DFT results

According to PET-OMat-S (machine-learned potential), Co1 Fe1 (R-3m, no. 166) (uniaxially strained by -1.5% along [0001]) has an average volume per atom of 11.3 Å^3/atom. Measurements on unstrained Co1 Fe1 (Pm-3m) find a volume of 11.66 Å³/atom (diffraction).
According to PBEsol, HfWO4 (P21) (+3% shear strain between [100] and [010]) (remark: doubtful: the gap is so narrow that the bands may be crossed or inverted) has a computed minimum direct band gap of 0.051 eV.
According to PBE, B2 TiRu (Pm-3m, no. 221) (+3.6% isotropic strain within the (111) plane) has a lattice parameter along the a axis of 3.125 Å, a calculated density of 8.129 g/cm3, a mean nearest-neighbor separation of 2.586 Å, a shortest Ru–X distance (X in the first shell) of 2.586 Å, a maximum first-shell Ru–neighbour separation r<sub>max</sub> of 2.745 Å and a strain component in the direction normal to (111) of -3.071 %. Experimentally, unstrained TiRu (Pm-3m) has a = 3.06 Å.
According to PBEsol, Cd3Mg3S5Se (P3m1) has an incompressibility of 58 GPa.
According to r²SCAN+D3(BJ), NaH<sub>4</sub>N<sub>3</sub>C<sub>3</sub>O<sub>4</sub> (P-1, no. 2) (remark: doubtful) has an electron band mass of 5.13 mₑ.
At the PBE level, Si3Ge5 (Pm) (remark: doubtful: it includes the strain energy of another functional's geometry) shows a formation energy from the elements of 0.03 eV per atom.
At the LDA level, As3 Ga4 Sb1 (P-43m, no. 215) shows a computed energy band gap of 0.00 eV. Experiment gives GaAs0.75Sb0.25 (alloy, F-43m) a band gap of 1.08 eV (film, 300 K, photoemission).
At the PBEsol level, Ag1 Ca1 (Cmcm, no. 63) shows a computed energy band gap of 0.00 eV.
At the AM05 level, AlNbO4 (P-4m2) (remark: without LO-TO splitting) shows an ω<sub>max</sub>(Γ) of 727 cm⁻¹.
According to RPBE, Ge1 O8 Si3 (C2, no. 5) has an electron band mass of 0.66 mₑ.
According to PET-OMAD-S (machine-learned potential), In1 N3 Sc2 (Immm, no. 71) (+2.4% isotropic strain within the (001) plane) has a strain energy per atom of 16.52 meV/atom and a mean in-plane normal stress in the tension-positive convention of 9.173 GPa.
According to SCAN, N1 W1 Zr1 (Cm, no. 8) (remark: doubtful: it includes the strain energy of another functional's geometry) has a formation energy from the elements of -0.81 eV per atom.